Task: estimate the GLLB-SC result for HfZrO4 (HZO) [P21].
Answer: mean electron mass 1.68 electron masses

Task: estimate the HSE06 result for TiSn3S8 [R-3m].
Answer: calculated band gap 1.32 eV

Task: estimate the r2SCAN result for In3GaP4 [Amm2] (remark: without LO-TO splitting).
Answer: top optical phonon 345 cm⁻¹

Q: What does PBE give for Ca3Mn2Al7 [R-3m]?
A: The largest spin moment on one atom is 3.020 μB.

Q: What does rigid-ion Morse (force field) give for BaSr2O3 [P-3m1] (P-3m1 order with 17% unlike pairs)?
A: The energy relative to the P-3m1 order with 33% unlike pairs is 1.106 meV/atom.

Task: estimate the LDA result for ε-Ag3Sn [Pmmn] (+1.6% uniaxial strain along [001]).
Answer: volume 17.6 Å³ per atom
When unstrained Ag3Sn (Pmmn) is measured, the volume is 18.49 Å³/atom (diffraction).

Q: What does PBEsol give for TiPtPd2Si4 [Pm] (-1% uniaxial strain along [010])?
A: The calculated band gap is 0.00 eV.

Q: What does PBE give for B2 TiRu?
A: The volume is 14.6 Å³ per atom.
Experimentally, it has a volume of 14.47 Å³/atom (diffraction).